Au1 Nb1 Ti1 (space group P4/nmm, No. 129), +2.4% uniaxial strain along [100], other dimensions held / PBEsol (remark: without LO-TO splitting) / highest optical phonon frequency at Γ: 239 cm⁻¹
ZrNbN2 (space group P4/mmm) / r2SCAN / average volume per atom: 11 Å³/atom
rhombohedral BaTiO3 (space group R3m), +1% biaxial strain in the (10-10) plane / PBEsol / average volume per atom: 13 Å³/atom; vs measured: unstrained BaTiO3 (R3m): volume = 12.84 Å³/atom (diffraction)
Au1 Ni2 Pt3 (space group P4/mmm, No. 123), at 5 GPa / PBEsol+SOC / D(E) averaged from about 0.2 eV below to about 0.2 eV above EF: 1.320 states/eV per atom / maximum spin magnetic moment on a single atom: 0.549 Bohr magnetons / largest single-atom μ_orb (magnitude): 0.067 Bohr magnetons
Bi1 F12 Mg1 Sb1 (space group P1, No. 1) / vdW-DF2 / average volume per atom: 14 Å³/atom
orthorhombic Cu3Ge, -1.5% uniaxial strain along [001] / vdW-DF-cx / D(E) averaged from about 0.2 eV below to about 0.2 eV above EF: 0.268 states/eV per atom / E_strained − E_unstrained: 0.827 meV atom⁻¹ / uniaxial tensile stress (negative in compression): -1.531 GPa
B8 BeSe / PBEsol / average volume per atom: 14 Å³/atom
As1 S1 Sn2 (space group R-3m, No. 166) / r2SCAN / D(E) averaged from about 0.2 eV below to about 0.2 eV above EF: 0.474 states/eV per atom / Fermi velocity averaged over the Fermi surface: 7.006 10⁵ m/s
Cl1 N2 Sr2 (space group C2/c, No. 15), -3% biaxial strain in the (001) plane, other dimensions held / HISS / D(E) averaged from about 0.2 eV below to about 0.2 eV above EF: 0.106 states/eV per atom / E_strained − E_unstrained: 13.31 meV atom⁻¹ / average in-plane stress (tensile positive): -4.066 GPa
Au1 Pd1 Sn1 (space group F-43m, No. 216) / LDA (remark: doubtful: the cell is unstable against strain in DFT) / elastic tensor component C11: 114.3 GPa / elastic tensor component C12: 135.2 GPa / elastic tensor component C44: -19.26 GPa
WMo2S4Te2 (space group Cm), +2% uniaxial strain along [010] / r2SCAN+D3(BJ) (remark: without LO-TO splitting) / highest optical phonon frequency at Γ: 427 cm⁻¹
S1 Sc2 Te1 (space group P63/mmc, No. 194), -2.4% biaxial strain in the (0001) plane / r2SCAN / unit-cell parameter a: 3.759 angstrom / lattice parameter c: 13.35 angstrom / density: 5.074 g/cc / nearest-neighbor distance averaged over all atoms: 2.656 angstrom / minimum first-shell distance around Sc: 2.563 angstrom / longest Sc bond length in the first coordination shell: 2.563 angstrom
Cu2SnS3 (space group Imm2), at 12 GPa / HSE03 / calculated E_gap: 0.7 eV
As1 Ca4 Mg2 Sb3 (space group Cm, No. 8) / WC / average volume per atom: 28 Å³/atom
Co1 Mg3 Mn6 O16 (space group P3m1, No. 156) / BEEF-vdW (remark: not the ground state) / enthalpy of formation: -1.9 eV per atom
Mo3 N4 W1 (space group Cmm2, No. 35) / PBEsol / electron-phonon resistivity at 300 K: 27 μΩ cm